Benchmark for hexagonal Mn3Sn

C44
- calculated, r2SCAN meta-GGA: 46.1 GPa
- calculated, DFT (PBEsol): 66 GPa
- calculated, MACE-MPA-0 (machine-learned potential): 40.86 GPa
- calculated, HSE06 hybrid DFT: 56.16 GPa
- lab: 52 GPa (hexagonal kagome, antiferromagnetic, single crystal, 300 K, resonant ultrasound spectroscopy)

C13
- calculated, DFT (PBEsol): 97.17 GPa
- calculated, HSE06 hybrid DFT: 46.57 GPa
- calculated, r2SCAN meta-GGA: 25.19 GPa
- calculated, MACE-MPA-0 (machine-learned potential): 29.61 GPa
- lab: 18.1 GPa (hexagonal kagome, antiferromagnetic, single crystal, 300 K, resonant ultrasound spectroscopy)

Band gap
- calculated, HSEsol: 0.00 eV
- calculated, HSE06 hybrid DFT: 0.00 eV
- calculated, AM05: 0.00 eV
- calculated, WC: 0.00 eV
- calculated, PBEsol+DMFT: 0.00 eV
- calculated, BEEF-vdW: 0.00 eV
- calculated, PBEsol+SOC: 0.00 eV
- calculated, r2SCAN meta-GGA: 0.00 eV
- calculated, r²SCAN+rVV10: 0.00 eV
- calculated, DFT-LDA: 0.00 eV
- calculated, HSE12: 0.00 eV
- calculated, v2-sregTM: 0.00 eV
- calculated, DFT (PBEsol): 0.00 eV
- calculated, rev-vdW-DF2: 0.00 eV
- lab: 0 eV (a metal, no gap)